First-principles data

tetragonal KLaTa2O6 [P4/mmm, #123] by DFT (PBEsol) → lattice parameter a 4.023 Å, c 7.991 Å, calculated density 8.164 g/cm^3, mean nearest-neighbor separation 2.162 Å
hexagonal potassium antimonide by DFT (PBEsol) → lattice parameter a 6.021 Å, c 10.69 Å, calculated density 2.367 g/cm^3, mean nearest-neighbor separation 3.510 Å, distance from antimony to the closest atom in its first coordination shell 3.476 Å, longest Sb–X distance (X = first-shell neighbor) 3.914 Å [observed: a = 6.025, c = 10.693 Å (Na3As type), density 2.35 g/cm³ (hexagonal, calculated density)]
rhombohedral PbSb2S2Te2 [R3m, #160] by rev-vdW-DF2 → lattice parameter a 4.218 Å, c 38.21 Å, calculated density 6.515 g/cm^3, mean nearest-neighbor separation 2.915 Å
tetragonal Fe5B2Si [I4/mcm, #140], -1.6% biaxial strain in the (001) plane by DFT (PBE) → lattice parameter a 5.419 Å, c 10.47 Å, calculated density 7.104 g/cm^3, mean nearest-neighbor separation 2.088 Å, distance from silicon to the closest atom in its first coordination shell 2.342 Å, longest Si–X distance (X = first-shell neighbor) 2.618 Å [observed: unstrained Fe5B2Si (tetragonal Cr5B3 type, I4/mcm): a = 5.551, c = 10.336 Å (300 K, powder XRD)]
rhombohedral MoSn2S6 [R-3, #148], -1.5% uniaxial strain along [0001] by rev-vdW-DF2 → lattice parameter a 6.410 Å, c 16.26 Å, calculated density 4.525 g/cm^3, mean nearest-neighbor separation 2.467 Å, distance from tin to the closest atom in its first coordination shell 2.625 Å, longest Sn–X distance (X = first-shell neighbor) 2.625 Å
tetragonal sodium lanthanum titanate (NaLaTi2O6) [I-42m, #121] by DFT (PBEsol) → lattice parameter a 5.405 Å, c 7.797 Å, calculated density 5.156 g/cm^3, mean nearest-neighbor separation 2.055 Å
SnMoS2Se2 [P3m1], +0.8% biaxial strain in the (0001) plane by PBE+D3(BJ) → lattice parameter a 3.459 Å, c 12.09 Å, calculated density 5.790 g/cm^3, mean nearest-neighbor separation 2.559 Å, distance from sulfur to the closest atom in its first coordination shell 2.469 Å, longest S–X distance (X = first-shell neighbor) 2.575 Å
14H-silicon carbide [P3m1, #156] by DFT (PBEsol) → lattice parameter a 3.085 Å, c 35.31 Å, calculated density 3.204 g/cm^3, mean nearest-neighbor separation 1.889 Å, distance from silicon to the closest atom in its first coordination shell 1.888 Å, longest Si–X distance (X = first-shell neighbor) 1.897 Å [observed: a = 3.08, c = 35.277 Å (diffraction); SiC (phase not stated): density 3.21 g/cm³ (300 K)]
monoclinic Rb2AgPO4 [P21/m, #11], at 9 GPa by DFT (PBEsol) → lattice parameter a 5.485 Å, b 5.433 Å, c 7.655 Å, calculated density 5.444 g/cm^3, mean nearest-neighbor separation 1.906 Å, distance from phosphorus to the closest atom in its first coordination shell 1.536 Å
gallium antimonide (GaSb) by DFT (PBE) → lattice parameter a 6.214 Å, calculated density 5.302 g/cm^3, mean nearest-neighbor separation 2.691 Å [observed: a = 6.096 Å (zincblende, 298 K), density 5.61 g/cm³ (cubic)]
MnP-type chromium arsenide by DFT (PBE) → lattice parameter a 5.675 Å, b 3.577 Å, c 6.277 Å, calculated density 6.617 g/cm^3, mean nearest-neighbor separation 2.477 Å, distance from arsenic to the closest atom in its first coordination shell 2.477 Å [observed: a = 5.741, b = 3.486, c = 6.222 Å (diffraction, on the paper's own axes), density 6.81 g/cm³ (B31 (MnP type))]
hexagonal EuAgBi [P63/mmc, #194] by DFT (PBEsol) → lattice parameter a 4.861 Å, c 7.768 Å, calculated density 9.793 g/cm^3, mean nearest-neighbor separation 3.009 Å, distance from bismuth to the closest atom in its first coordination shell 2.807 Å, longest Bi–X distance (X = first-shell neighbor) 2.807 Å [observed: a = 4.877, c = 8.139 Å]
monoclinic Pb2Sn4S3Se3 [Pm, #6], -1% uniaxial strain along [001] by DFT (PBE) → lattice parameter a 7.373 Å, b 4.249 Å, c 10.40 Å, calculated density 6.228 g/cm^3, mean nearest-neighbor separation 2.890 Å, distance from sulfur to the closest atom in its first coordination shell 2.825 Å
monoclinic Hf3NbS8 [P2/m, #10], +3% uniaxial strain along [010] by r2SCAN+D3(BJ) → lattice parameter a 6.136 Å, b 3.656 Å, c 11.65 Å, calculated density 5.620 g/cm^3, mean nearest-neighbor separation 2.510 Å, distance from hafnium to the closest atom in its first coordination shell 2.515 Å
MoGeSi [I4mm], -1% biaxial strain in the (001) plane by DFT (PBEsol) → lattice parameter a 3.213 Å, c 8.049 Å, calculated density 7.859 g/cm^3, mean nearest-neighbor separation 2.612 Å, distance from silicon to the closest atom in its first coordination shell 2.604 Å, longest Si–X distance (X = first-shell neighbor) 2.752 Å
copper (Cu) by DFT (PBE) → lattice parameter a 3.641 Å, calculated density 8.747 g/cm^3, mean nearest-neighbor separation 2.574 Å [observed: a = 3.61 Å (cubic), density 8.9 g/cm³ (fcc)]
orthorhombic Nb3Mo2CN4 [Amm2, #38], -0.75% biaxial strain in the (001) plane by DFT (PBE) → lattice parameter a 2.833 Å, b 2.917 Å, c 25.52 Å, calculated density 8.480 g/cm^3, mean nearest-neighbor separation 2.201 Å, distance from molybdenum to the closest atom in its first coordination shell 2.190 Å
monoclinic Al5PAs2Sb2 [Cm, #8], +1.2% uniaxial strain along [001] by DFT (PBE) → lattice parameter a 13.77 Å, b 4.150 Å, c 10.31 Å, calculated density 3.635 g/cm^3, mean nearest-neighbor separation 2.496 Å, distance from antimony to the closest atom in its first coordination shell 2.645 Å
pyrargyrite silver thioantimonite by DFT (PBEsol) → lattice parameter a 10.64 Å, c 9.116 Å, calculated density 6.038 g/cm^3, mean nearest-neighbor separation 2.418 Å, distance from antimony to the closest atom in its first coordination shell 2.503 Å, longest Sb–X distance (X = first-shell neighbor) 2.503 Å [observed: a = 11.058, c = 8.698 Å (298 K), density 5.8 g/cm³ (pyrargyrite)]
trigonal Ba3SrTa2O9 [P-3m1, #164] by DFT-LDA → lattice parameter a 5.873 Å, c 7.522 Å, calculated density 7.432 g/cm^3, mean nearest-neighbor separation 2.161 Å, distance from oxygen to the closest atom in its first coordination shell 1.897 Å, longest O–X distance (X = first-shell neighbor) 2.095 Å [observed: a = 5.95, c = 7.47 Å (powder)]
trigonal Hf2ZrTiSe8 [P-3m1, #164], +2.4% biaxial strain in the (0001) plane by r2SCAN+D3(BJ) → lattice parameter a 3.800 Å, c 24.27 Å, calculated density 6.171 g/cm^3, mean nearest-neighbor separation 2.662 Å, distance from titanium to the closest atom in its first coordination shell 2.608 Å, longest Ti–X distance (X = first-shell neighbor) 2.608 Å
monoclinic Nb2Se3 [P21/m, #11] by DFT (r2SCAN) → lattice parameter a 6.600 Å, b 3.470 Å, c 9.275 Å, calculated density 6.814 g/cm^3, mean nearest-neighbor separation 2.577 Å, conventional-cell β 104.1 ° [observed: a = 6.503, b = 3.434, c = 9.215 Å (diffraction, on the paper's own axes), density 7.012 g/cm³ (Mo2S3 type, X-ray density, X-ray diffraction)]
orthorhombic CdZnS2 [Pmn21, #31] by DFT (PBE) → lattice parameter a 4.002 Å, b 7.040 Å, c 6.535 Å, calculated density 4.364 g/cm^3, mean nearest-neighbor separation 2.408 Å
hcp thulium by DFT (PBEsol) → lattice parameter a 3.519 Å, c 5.760 Å, calculated density 9.080 g/cm^3, mean nearest-neighbor separation 3.519 Å, distance from thulium to the closest atom in its first coordination shell 3.519 Å, longest Tm–X distance (X = first-shell neighbor) 3.525 Å [observed: a = 3.538, c = 5.554 Å (α, 298 K), density 9.32 g/cm³ (hcp, 298 K)]
monoclinic Ta6CN5 [P2/m, #10], at 6 GPa by DFT (PBEsol) → lattice parameter a 5.334 Å, b 3.098 Å, c 7.538 Å, calculated density 15.56 g/cm^3, mean nearest-neighbor separation 2.163 Å, distance from nitrogen to the closest atom in its first coordination shell 2.167 Å
tetragonal MgSnO2 [P4mm, #99] by rev-vdW-DF2 → lattice parameter a 3.868 Å, c 4.801 Å, calculated density 4.045 g/cm^3, mean nearest-neighbor separation 2.056 Å
monoclinic TiTaNb3Ru5 [Pm, #6] by DFT (PBE) → lattice parameter a 6.938 Å, b 3.098 Å, c 7.321 Å, calculated density 10.71 g/cm^3, mean nearest-neighbor separation 2.647 Å, conventional-cell β 93.83 °
trigonal MgZn7S8 [P3m1, #156] by DFT (PBE) → lattice parameter a 7.742 Å, c 6.335 Å, calculated density 3.729 g/cm^3, mean nearest-neighbor separation 2.363 Å
Ba4TiV2O10 [I4/mmm] by PBE+U → lattice parameter a 4.060 Å, c 28.98 Å
monoclinic Bi2TaNbO8 [Pm, #6], -1.5% uniaxial strain along [100] by DFT (PBEsol) → lattice parameter a 4.492 Å, b 3.213 Å, c 11.44 Å, calculated density 8.249 g/cm^3, mean nearest-neighbor separation 2.048 Å, distance from tantalum to the closest atom in its first coordination shell 1.901 Å
monoclinic Si4CSn3 [Pm, #6] by DFT (r2SCAN) → lattice parameter a 5.649 Å, b 3.869 Å, c 8.039 Å, calculated density 4.541 g/cm^3, mean nearest-neighbor separation 2.240 Å, conventional-cell β 90.62 °
tetragonal Pd4Se [P-421c, #114], -0.5% biaxial strain in the (001) plane by DFT (r2SCAN) → lattice parameter a 5.251 Å, c 5.738 Å, calculated density 10.59 g/cm^3, mean nearest-neighbor separation 2.465 Å, distance from palladium to the closest atom in its first coordination shell 2.465 Å, longest Pd–X distance (X = first-shell neighbor) 3.119 Å [observed: unstrained Pd4Se (P-421c): density 10.74 g/cm³ (pycnometry); unstrained Pd4Se (tetragonal, P-421c): a = 5.234, c = 5.647 Å]